First-principles data

rhombohedral thallium bismuth sulfide (TlBiS2) in R-3m (at a pressure of 1 GPa) was studied in SCAN, where its volume per atom equals 26.4 Å³/atom. In experiments on TlBiS2 (R-3m) at ambient pressure, the volume is 26.59 Å³/atom (295 K, diffraction).

Within HISS, tetragonal Mg5S4Te in I-4m2 ((001) plane strained biaxially by +1%) is found to have a computed direct gap Eg,dir of 3.292 eV.

cubic Ti-In compound Ti3In in Pm-3n was studied in PBEsol+DMFT, where its largest lasting magnetic moment of any d shell in the paramagnetic regime equals 0.272 Bohr magnetons, its largest equal-time local magnetic moment of any d shell equals 1.687 Bohr magnetons and its QP mass enhancement equals 1.306.

Sn3GeSe4 in Pm (-2.25% uniaxial strain along [010]) was studied in rVV10 (remark: without LO-TO splitting), where its highest optical phonon frequency at Γ equals 192 1/cm.

Within DFT-HSE06, tetragonal strontium iridium cobalt silicide (Sr2IrCoSi2) in P-4m2 is found to have a computed E_gap of 0.00 eV.

Within DFT-r2SCAN, GaAl2BN4 in I-4 is found to have a lattice parameter a of 4.230 angstrom, a lattice parameter c of 8.385 angstrom, a volumetric mass density of 4.217 g/cm³, a mean nearest-neighbour distance of 1.730 angstrom, a shortest center-to-vertex distance in the Ga coordination polyhedron of 1.932 angstrom and a first-shell Ga bond distance (max.) of 1.932 angstrom.

monoclinic Ga2Ag2SSe3 in C2 ((001) plane strained biaxially by +0.8%) was studied in DFT (LDA), where its volume per atom equals 22.7 Å³/atom.

tetragonal Nb-Au-Al compound NbAuAl2 in P4/mmm was studied in rMS-RPBEl, where its density of states N(E) averaged over approximately EF ± 0.2 eV equals 0.342 states/eV per atom and its avg. Fermi velocity vF equals 4.900 10⁵ m/s.

InGaAl2Sb2As2 in Cm was studied in DFT-PBEsol, where its polycrystalline longitudinal elastic wave velocity vl equals 4.501 km/s, its vt (polycrystal) equals 2.521 km/s and its Debye temperature from elastic wave velocities equals 278.1 K.

tetragonal magnesium scandium indium nitride (MgSc2InN) in P4/mmm was studied in DFT-r2SCAN, where its volume per atom equals 17.2 Å³/atom.

Within DFT (LDA), tetragonal cobalt niobium silicide (Co2NbSi2) in I4/mmm is found to have an E_form of -0.66 eV per atom.

Within PBEsol+U, tetragonal neodymium ruthenium silicide (NdRuSi3) in I4mm (remark: doubtful: the cell isn't fully relaxed) is found to have a magnetic moment per atom of 0.61 μB per atom.

rhombohedral Bi-Cu-Sn compound BiCu2Sn4 in R-3m was studied in rMGGAC, where its computed E_gap equals 0.00 eV.

Within PET-OMat-S+D3(BJ) (machine-learned potential), Li2MgH4 in I4/mmm (remark: without LO-TO splitting) is found to have a highest optical phonon frequency at Γ of 1751 1/cm.

Within TASK, monoclinic Cd4PbS3Se2 in C2/m is found to have a computed direct gap Eg,dir of 2.028 eV.

Within DFT-HSE06, antiperovskite InLa3O in Pm-3m (remark: without LO-TO splitting) is found to have a highest optical phonon frequency at Γ of 339 1/cm.